Crystal, Space group, System, Functional, Remark, Mean atomic volume [Å³/atom], experiment
CdZn3O4, R3m, -0.8% biaxial strain in the (11-20) plane, Hartree-Fock, -, 13, -
orthorhombic PbS₂, "Pbcn, orthorhombic", -, PBEsol, -, 26, -
rhombohedral NaSc₂NbO₆, "R3, rhombohedral", -, HSE06, -, 12, -
H, I4/mmm, -, rVV10, doubtful: two programs disagree under rVV10, 11, -
monoclinic NaAgAsCl₆, "C2, monoclinic", -, r2SCAN+SOC, -, 26, -
alpha-quartz GeO₂, -, -, SG4, -, 14, "volume = 13.54 Å³/atom (298 K, diffraction)"
Sn3Bi2Se6, P-31m, -, PBEsol, -, 29, -
chalcopyrite ZnSnAs2, I-42d, -1% biaxial strain in the (001) plane, HSE12s, -, 25, unstrained ZnSnAs2 (I-42d): volume = 25.04 Å³/atom (diffraction)
hexagonal VSe, "P6̄m2, hexagonal", -, r²SCAN, -, 15, VSe (P63/mmc): volume = 16.59 Å³/atom (diffraction)
tetragonal Mo₄Cu, "I4/m, tetragonal", -, EAM (force field), -, 15, -
tetragonal TaZr₂C₃, "P4/nmm, tetragonal", -, PBEsol, -, 12, -
tetragonal ZrCo₂Al, "I4/mmm, tetragonal", -, r2SCAN+rVV10, -, 14, -
tetragonal Cs₂SeF₄Cl₂, "I4/m, tetragonal", -, PBEsol, -, 28, -
tetragonal PbCoCu₂O₄, "P4/mmm, tetragonal", -, PBEsol, -, 13, -
trigonal Ru₂AlSi₂, "P3̄m1, trigonal", -, r²SCAN, -, 14, -
orthorhombic ZrNbSi, "Ima2, orthorhombic", -, GAM, -, 17, -
theta-Al₂O₃, -, +2% biaxial strain in the (001) plane, PET-MAD-S 1.6 (machine-learned potential), -, 10, unstrained Al2O3 (C2/m): volume = 9.37 Å³/atom (diffraction)
D03 Cu₃Al, -, -, PBEsol+D3(BJ), -, 12, -
monoclinic ordered BaSe₀.₅S₂.₅, "C2, monoclinic", -, r²SCAN, -, 29, -
trigonal In₄Al₂N₅Sb, "P3m1, trigonal", -, PBEsol, -, 16, -
orthorhombic SnO₂, "Pbca, orthorhombic", -, optPBE-vdW, -, 11, SnO2 (P42/mnm): volume = 11.92 Å³/atom (diffraction)
tetragonal Sr₂NbO₄, "I4/mmm, tetragonal", +1% uniaxial strain along [110], HSEsol, -, 14, -
orthorhombic MgHfZnGa, "Pmmm, orthorhombic", -, r2SCAN+SOC, -, 17, -
β-PbO, -, -, rVV10, -, 20, volume = 19.08 Å³/atom (diffraction)
cubic Sr₃BiBr₃, "Pm3̄m, cubic", -, r2SCAN+SOC, -, 39, -
full-Heusler TiFe₂Si, -, -, PBEsol, -, 11, -
Ag2FeBr4, Cmmm, -, r²SCAN, -, 27, -
trigonal Sn₂Ge₇Si₃, "P3m1, trigonal", -, GFN1-xTB (tight binding), -, 25, -
tetragonal CuGaI₄, "I4̄, tetragonal", at 2 GPa, PBEsol+D3(BJ), -, 30, CuGaI4 (I-4) at ambient pressure: volume = 35.91 Å³/atom (diffraction)
HgZn3S2Te2, P3m1, -, SevenNet-l3i5 (machine-learned potential), -, 27, -
hexagonal MgMoN₂, "P6₃mc, hexagonal", -, HSE06, -, 11, "MgMoN2 (P63/mmc): volume = 9.68 Å³/atom (298 K, diffraction)"
tetragonal ordered In₀.₅Al₀.₅P₀.₇₅As₀.₂₅, "P4̄m2, tetragonal", +1.5% uniaxial strain along [110], r²SCAN, -, 24, -